SevenNet-l3i5 (machine-learned potential) run on Ge2Si (P3m1), +3% (0001) biaxial strain finished: volume = 23.4 Å^3/atom
DFT (PBE) run on Ag3I2Br (P-6m2) finished: hole effective mass mh* harmonically averaged over directions = 0.694 mₑ
DFT-LDA run on In4N3As (Amm2), (010) plane strained biaxially by +2%, remaining dimensions unchanged finished: computed bandgap = 0.00 eV
DFT (PBEsol) run on Pb4SSeTe2 (Pm), pressure: 0.5 GPa (remark: doubtful) finished: electron effective mass m* = 0.47 mₑ
optB88-vdW run on platinum palladium silicide Pt6PdSi2 (P-62m) finished: mean density of states in a window of roughly ±0.2 eV centred on EF = 0.715 states/eV per atom
r2SCAN meta-GGA run on Ta6GeSi (Pm-3), -2% biaxial strain in the (001) plane finished: mean density of states in a window of roughly ±0.2 eV centred on EF = 0.890 states/eV per atom, strain-induced change in total energy = 16.02 meV/atom, mean in-plane stress (negative in compression) = -8.372 GPa
PBEsol0 run on Ge3Sn (P-4m2) finished: computed bandgap = 0.00 eV
DFT (PBEsol) run on rock-salt GeSe finished: volume = 21.5 Å^3/atom; vs experimental value: GeSe (Pnma): volume = 22.91 Å³/atom (diffraction)
DFT (PBE) run on indium zinc bismuth sulfide InZnBiS4 (I-4), pressure: 0.5 GPa finished: hole effective mass mh* harmonically averaged over directions = 1.022 mₑ
DFT (PBEsol) run on GaAl5P6 (Cm) (remark: doubtful) finished: electron effective mass m* = 0.32 mₑ
PBE+D3(BJ) run on GdOBr (P4/nmm), -1% (001) biaxial strain finished: magnetic moment = 2.33 μ_B/atom
DFT-LDA run on ilmenite-type MgGeO3 (R-3), +1.5% uniaxial strain along [11-20] finished: electron effective mass m* = 0.35 mₑ
rigid-ion Morse (force field) run on SnGeSi2O8 (Cmmm) finished: volume = 9.5 Å^3/atom
DFT (PBE) run on CdZn2Te3 (I-4m2), +1.5% shear strain between [001] and [110] finished: strain-induced change in total energy = 0.540 meV/atom, shear stress σs = 0.367 GPa
DFT-LDA run on CdMnZnS3 (Imm2) (remark: not the ground state) finished: electron effective mass m* = 3.37 mₑ
r2SCAN meta-GGA run on Y3C2I (P-3m1) finished: electron effective mass m* = 0.42 mₑ